* SrFe2P4O14 (P-1, triclinic), ε_biax = +3% in the (001) plane: PBEsol (remark: not the ground state) net magnetic moment 0.48 μB per atom
* CoNbF7 (P21/m, monoclinic): r²SCAN largest spin moment on one atom 2.750 μB
* A15 V3Pt (Pm-3n): PBE lattice constant a 4.811 Å, density 10.38 g/cm³, mean distance to the nearest neighbour 2.476 Å, shortest distance from Pt to its first shell of neighbours 2.689 Å, longest distance from Pt to its first shell of neighbours 2.689 Å [expt.: a = 4.808 Å (cubic)]
* PbTi2SiO8 (P3m1, trigonal): r²SCAN mean electron effective mass 0.80 electron masses
* Na2GeO2 (C2/c): PBE (remark: doubtful; without LO-TO splitting) highest zone-center phonon frequency 562 cm⁻¹
* SrAu2 (P6/mmm, hexagonal), ε_biax = -0.5% in the (0001) plane: PBE lowest optical phonon at the zone centre (negative if imaginary) 46.50 cm⁻¹
* VMnNiSi (F-43m), at 16 GPa: LDA (VWN) density of states within about 0.2 eV of the Fermi level 1.365 states/eV per atom, mean Fermi velocity 1.990 10⁵ m/s, largest spin moment on one atom 0.000 μB
* WReS4 (P-6m2, hexagonal): r²SCAN density of states within about 0.2 eV of the Fermi level 0.565 states/eV per atom
* InBr (Pm-3m): PBEsol shear modulus (Hill average) 8.93 GPa, Young's modulus (Hill average) 24.21 GPa, elastic constant C11 39.14 GPa, elastic constant C12 22.34 GPa, elastic constant C44 9.31 GPa
* Fe4OF7 (Pc, monoclinic): PBE+U lattice constant a 5.801 Å, lattice constant b 4.780 Å, lattice constant c 10.86 Å, β of the conventional cell 98.10 °
* zirconium(IV) chloride (P2/c, monoclinic), ε_biax = -2.4% in the (001) plane: PET-OMat-S+D3(BJ) (machine-learned potential) energy relative to the unstrained cell 2.241 meV/atom, mean in-plane stress, positive in tension -0.584 GPa
* mercuric telluride (P6422, hexagonal): r²SCAN (remark: without LO-TO splitting) highest zone-center phonon frequency 143 cm⁻¹ [expt.: HgTe (zinc blende, F-43m): highest zone-centre phonon = 116 cm⁻¹ (film, 1.5 K, resonant Raman scattering)]
* KScHf2O6 (Amm2, orthorhombic): HSE06 calculated smallest direct gap 5.638 eV
* ditungsten nitride (I41/amd, tetragonal): r²SCAN density of states within about 0.2 eV of the Fermi level 0.531 states/eV per atom
* BaH2GeO4 (I-42d), on the lattice of SrH2GeO4: mBJ calculated smallest direct gap 7.201 eV
* WMoO4 (P21/c), on the lattice of WTiO4: PBEsol calculated band gap 0.00 eV
* 2H-niobium disulphide (P63/mmc, hexagonal), at p = 8 GPa: PBE+D3(BJ) (remark: without LO-TO splitting) highest zone-center phonon frequency 428 cm⁻¹ [expt.: NbS2 (3-layer polytype, R3m) at ambient pressure: highest zone-centre phonon = 450 cm⁻¹ (Raman spectroscopy)]
* BaCu2O2 (I41/amd, tetragonal): rigid-ion Morse (force field) (remark: doubtful: it relaxed to a cell whose proportions differ from the given one's by over 8%) volume 16.0 Å³ per atom [expt.: volume = 16.48 Å³/atom (diffraction)]
* Ba2SnTiO6 (Fm-3m, cubic), under uniaxial strain of -3% in the [110] direction, other dimensions fixed: PBEsol mean distance to the nearest neighbour 2.131 Å, shortest distance from Sn to its first shell of neighbours 2.051 Å, longest distance from Sn to its first shell of neighbours 2.080 Å
* B2 NiGa: PBE volume 12.4 Å³ per atom [expt.: volume = 12.02 Å³/atom (diffraction)]
* IrPd3Si4 (Pm, monoclinic): SevenNet-l3i5 (machine-learned potential) (remark: without LO-TO splitting) highest zone-center phonon frequency 369 cm⁻¹
* Sn2N2S (P63/mmc): RPBE (remark: without LO-TO splitting) highest zone-center phonon frequency 527 cm⁻¹
* Cu4In3AlO8 (P2/m, monoclinic), at p = 6 GPa: PBEsol volume 12.2 Å³ per atom
* NiAu (C2/m, monoclinic), -3% biaxial (100) strain at constant perpendicular cell length: SevenNet-l3i5 (machine-learned potential) energy relative to the unstrained cell 34.64 meV/atom, mean in-plane stress, positive in tension -13.74 GPa
* Y3AlO6 (R3, rhombohedral), -2.4% [11-20] uniaxial strain: PET-MAD-S 1.6 (machine-learned potential) energy relative to the unstrained cell 4.593 meV/atom, uniaxial stress, positive in tension -4.660 GPa
* Sr2RuSnO6 (Fm-3m, cubic): RPBE (remark: doubtful: it includes the strain energy of another functional's geometry) formation energy -1.75 eV per atom
* HfVSe2Te2, two-dimensional structure: r²SCAN density of states within about 0.2 eV of the Fermi level 0.345 states/eV per atom, spin polarisation near the Fermi level 57.11 %, largest spin moment on one atom 1.710 μB
* SnGe2WO8 (Cmm2, orthorhombic): PBEsol volume 10.8 Å³ per atom
* Ni2Cu3 (C2/m), +1.5% biaxial strain in the (100) plane: LAK (remark: doubtful) density of states within about 0.2 eV of the Fermi level 0.677 states/eV per atom
* AgSn2Sb2 (P-3m1), at 2 GPa: PBE lattice constant a 3.298 Å, lattice constant c 26.24 Å, density 7.908 g/cm³, mean distance to the nearest neighbour 3.140 Å
* Pb6Sn2Se7Te (Pm): r²SCAN (remark: doubtful: it includes the strain energy of another functional's geometry) formation energy -0.57 eV per atom
* orthorhombic perovskite barium plumbate: LDA volume 15.4 Å³ per atom [expt.: volume = 15.44 Å³/atom (diffraction)]